Computed values

When Cs2NiO3 (C2/m, No. 12) is calculated with r2SCAN+rVV10, the calculated band gap is 0.81 eV.
We ran r2SCAN meta-GGA on CsPb2F6 (Fm-3m, No. 225) and found that its formation energy is -2.49 eV per atom.
Measurements on BaC2 (I4/mmm) find a density of 3.9 g/cm³ (X-ray density). We ran r2SCANh on tetragonal BaC2 (I4/mmm) and found that its calculated least direct gap is 3.38 eV and its density is 3.87 g/cm³.
When MnN2O2Cl4 (C2/m) is calculated with r2SCAN+rVV10, the density is 2.46 g/cm³, the energy above competing phases is 176 meV/atom and the cohesive energy is 3.28 eV/atom.
In the lab, RbCd(CO3)F (P-6c2) shows a volume of 15.23 Å³/atom (293 K, diffraction). When RbCd(CO3)F (P-6c2, No. 188) is calculated with r2SCAN meta-GGA, the volume is 15.3 Å³ per atom.
We ran r2SCAN+U on Ba3Mn4O9 (P-6m2, No. 187) and found that its formation energy is -2.42 eV per atom.
We ran r2SCAN meta-GGA on GdCu4Au (F-43m, No. 216) and found that its formation energy is -0.31 eV per atom.
When CeAcF6 (P21/m, No. 11) is calculated with DFT (PBEsol) (remark: the magnetic order is undecided), the largest atomic moment is 0.94 μB, the magnetisation is 0.10 T and the lead of parallel spins over the best other order is 0.0 meV per magnetic atom.
When LaYO3 (Cm, No. 8) is calculated with r2SCAN meta-GGA, the formation energy is -3.74 eV per atom.
We ran DFT (PBE) on phase III KNO3 and found that its magnetic moment is 0.00 μB per atom.
We ran r2SCAN+rVV10 on TiFeSb (P4/nmm, No. 129) (no spin) and found that its density is 7.67 g/cm³, its cohesive energy is 4.44 eV/atom and its states at Fermi level is 0.854 per eV per atom.
When Sc2Rh2In (P4/mbm) is calculated with r2SCAN meta-GGA, the volume is 18.2 Å³ per atom.
We ran r2SCANh on Ac3BN4 (R-3c, No. 167) and found that its magnetic moment is 0.00 μB per atom.
We ran r2SCAN meta-GGA on Tl2Ba2CaPd2O8 (I4/mmm, No. 139) and found that its magnetic moment is 0.00 μB per atom.
When CoOF (Pmn21, No. 31) is calculated with r2SCAN+U, the energy above competing phases is 89 meV/atom.
When LuOBr (R-3m, No. 166) is calculated with HSE06+D3, the calculated band gap is 5.06 eV.
When SrCo2S2 (I4/mmm, No. 139) (no spin) is calculated with r2SCAN meta-GGA, the calculated band gap is 0.00 eV.
When Na2CdZnSb2 (Pmc21) is calculated with DFT (PBE), the volume is 25.9 Å³ per atom.
As measured, CuFe2O4 (inverse spinel) has a saturation moment per atom of 0.186 μB (0 K). We ran r2SCAN meta-GGA on CuFe2O4 (R3m, No. 160) and found that its magnetic moment is 0.86 μB per atom.
We ran r2SCAN meta-GGA on Ti2V2Mo5C9 (P-6m2, No. 187) and found that its largest atomic moment is 0.62 μB, its magnetisation is 0.00 T, its size of the spin polarisation at Fermi level is 0.0 % and its lead of parallel spins over the best other order is -11 meV per magnetic atom.
When CsAgF3 (I4/mcm, No. 140) is calculated with HSE06 hybrid DFT, the calculated band gap is 1.98 eV.
When Na4GaS3 (I-4, No. 82) is calculated with r2SCAN meta-GGA, the magnetic moment is 0.00 μB per atom.
When OsBe3 (Pmmn, No. 59) (no spin) is calculated with DFT (PBE), the formation energy is -0.30 eV per atom.
We ran r2SCAN+U on LiFeMoO4 (Imma, No. 74) and found that its formation energy is -1.94 eV per atom.